Calculated properties

GGA-PBEsol run on CoIr3Sb4Zr4 (P-43m, #215) finished: density ρ = 10.21 g/cc, average nearest-neighbor distance ⟨d_NN⟩ = 2.664 Å, lattice constant a = 6.231 Å, mean distance d_avg of the 10 nearest atoms from the Zr site = 2.949 Å
r²SCAN run on LuNi4Sn (F-43m, #216), (001) biaxial strain, ε = +1.5% finished: density of electronic states g(E) within roughly 0.2 eV on either side of the Fermi level = 0.844 states/eV per atom
SevenNet-l3i5 (machine-learned potential) run on Ca2NbO6Sn (Pmm2, #25) (remark: without LO-TO splitting) finished: ω_max(Γ) = 629 1/cm
GGA-PBEsol run on K3Mo2O7Cl (P63/mmc) finished: single-crystal elastic constant C33 = 83.81 GPa, single-crystal elastic constant C44 = 8.64 GPa, polycrystalline Poisson's ratio ν (Hill average) = 0.327, longitudinal sound speed in the polycrystalline material = 3.634 km/s, transverse elastic wave velocity in the polycrystal = 1.841 km/s, Θ_D (elastic) = 233.7 K
GGA-PBEsol run on Pt2NiCu3 (Cm), -3% biaxial strain in the (001) plane (remark: doubtful) finished: total energy per atom referenced to zero strain = 30.57 meV atom⁻¹
GGA-PBE run on rocksalt CTa (Fm-3m, #225) finished: bulk modulus K = 326 GPa; vs observed: bulk modulus = 283 GPa (rock salt, single crystal, from measured single-crystal elastic constants)
GGA-PBE run on ZrTiN2 (P4/mmm), +1.5% uniaxial strain along [001] finished: average volume per atom = 11.1 Å^3/atom
HSEsol run on LiF2, sheet, on the lattice of AgF2 (remark: doubtful: this k-mesh is coarse for a metal) finished: vacuum work function = 8.27 eV
TPSS run on HgSTe4 (Pmmn, #59) (remark: doubtful: it includes the strain energy of another functional's geometry) finished: ΔH_f = 0.17 eV per atom
r2SCAN+rVV10 run on HfS4Sn (P3m1, #156) finished: ΔH_f = -1.23 eV per atom
MACE-MPA-0 (machine-learned potential) run on Cd2Sn2GeO8 (C2/m) finished: G_VRH = 36.04 GPa, VRH Young's modulus = 97.44 GPa, polycrystalline Poisson's ratio ν (Hill average) = 0.352, longitudinal sound speed in the polycrystalline material = 5.154 km/s, transverse elastic wave velocity in the polycrystal = 2.463 km/s, Θ_D (elastic) = 340.1 K
PBE+D3 run on Bi4PO4Cl (C2/m) finished: average volume per atom = 19.4 Å^3/atom
GW (G0W0@PBE) run on SnPtS4 (P2/m), +1% biaxial strain in the (100) plane finished: calculated E_gap = 1.24 eV
HSE03 run on LaCuOSe (P4/nmm), +1% biaxial strain in the (001) plane finished: calculated smallest valence-to-conduction band gap at the same k-point = 2.473 eV; vs observed: unstrained LaCuOSe (P4/nmm): band gap = 2.8 eV (powder, diffuse reflectance absorption edge)
revPBE run on cubic HfO2 (Fm-3m) finished: calculated smallest valence-to-conduction band gap at the same k-point = 3.943 eV; vs observed: HfO2 (monoclinic, P21/c): smallest direct gap = 5.61 eV (powder, 300 K, diffuse reflectance)
LDA run on TeMo3O12 (Pm) (remark: doubtful: it includes the strain energy of another functional's geometry) finished: ΔH_f = -1.81 eV per atom
PET-OMat-S (machine-learned potential) run on NiO (R-3m, #166), (11-20) biaxial strain, ε = +3% finished: total energy per atom referenced to zero strain = 17.26 meV atom⁻¹, mean biaxial stress (tension positive) = 9.738 GPa
GGA-PBE run on IrMo (R-3m, #166) finished: average volume per atom = 15.1 Å^3/atom; vs observed: IrMo (Pmma): volume = 14.64 Å³/atom (diffraction)
LAK run on Au (Fm-3m) finished: polycrystalline Poisson's ratio ν (Hill average) = 0.442, longitudinal sound speed in the polycrystalline material = 2.620 km/s, transverse elastic wave velocity in the polycrystal = 0.846 km/s, Θ_D (elastic) = 106.9 K; vs observed: Poisson's ratio = 0.42 (fcc), longitudinal speed of sound = 3240 m/s (293 K, hard drawn), transverse speed of sound = 1.2 km/s (polycrystal, 295 K), Debye temperature = 165 K (compiled low-temperature limit)
SCAN run on Bi2SeTe2, two-dimensional crystal finished: calculated E_gap = 0.98 eV
GGA-PBEsol run on Ni5Pt (Cmmm, #65), opposite spins on successive (100) layers (remark: doubtful: the run may have ended in a false, metastable or unconverged electronic or spin state) finished: net magnetization = 0.00 μ_B/atom
LDA run on AlCu (P-6m2), on the lattice of CoCu finished: density of electronic states g(E) within roughly 0.2 eV on either side of the Fermi level = 0.214 states/eV per atom, mean magnitude of the group velocity on the Fermi surface = 9.308 10⁵ m/s
GGA-PBEsol run on C5Ge3Si4Sn4 (Pm, #6), (100) biaxial strain, ε = -1.5% finished: density of electronic states g(E) within roughly 0.4 eV on either side of the Fermi level = 0.159 states/eV per atom, mean biaxial stress (tension positive) = -3.634 GPa
GGA-PBEsol run on NbO6Pb2Zr (Pmm2, #25) finished: density ρ = 8.314 g/cc, average nearest-neighbor distance ⟨d_NN⟩ = 2.106 Å, lattice constant a = 4.108 Å, b lattice parameter = 8.165 Å, c lattice constant = 4.136 Å, mean distance d_avg of the 4 nearest atoms from the Pb site = 2.581 Å